Computed values

[DFT-PBE] zinc-blende AgCl (remark: doubtful): εs = 7.5; vs measured: AgCl (cerargyrite, Fm-3m): static permittivity = 12.3
[MACE-MPA-0 (machine-learned potential)] Fe3Co3Pt2 [Pmmm], uniaxial [100] strain of +2.25%: strain energy = 2.290 meV atom⁻¹, uniaxial stress (tension positive) = 2.669 GPa
[rev-vdW-DF2] Sc2Ge2Te5 [P-3m1], +1.5% biaxial strain in the (0001) plane: perpendicular strain ε⊥ along the (0001) normal = -1.067 %
[PET-OMAD-S (machine-learned potential)] LiZn2Al2 [P4/nmm]: volume per atom = 17.3 Å3/atom
[MACE-MPA-0 (machine-learned potential)] NiIr [Imma]: formation energy from the elements = 0.06 eV atom⁻¹
[DFT (LDA)] Zn2GeSiN4 [Pc], uniaxial [001] strain of -1%: orientationally averaged effective hole mass (harmonic average) = 1.088 m_0
[DFT-PBEsol] SnGe3O8 [Immm], +2.4% uniaxial strain along [010], other dimensions held: orientationally averaged effective hole mass (harmonic average) = 1.342 m_0, strain energy = 7.010 meV atom⁻¹, uniaxial stress (tension positive) = 9.484 GPa
[revPBE] Ca2CoAg [P4/mmm], -2% equibiaxial strain in (001): average band velocity magnitude at EF = 2.437 10⁵ m/s, max. atomic spin moment ms = 1.224 Bohr magnetons
[DFT-r2SCAN] Ge7C [Pmn21]: Voigt–Reuss–Hill shear modulus = 58.40 GPa, Hill-averaged Young's modulus = 141.6 GPa, νH = 0.212, theoretical Vickers hardness (Hv, empirical model) = 8.818 GPa, longitudinal acoustic velocity (polycrystalline average) = 5.421 km/s, transverse acoustic velocity vT in polycrystalline form = 3.277 km/s
[DFT-PBE] B2 CoTi [Pm-3m]: formation energy from the elements = -0.40 eV atom⁻¹; vs measured: formation enthalpy = -82.6 kJ/mol (298 K, direct synthesis calorimetry)
[DFT-PBEsol] HgMgS2 [P63mc]: bulk modulus = 59 GPa
[AM05] ZrTa2 [Fd-3m]: volume per atom = 19.6 Å3/atom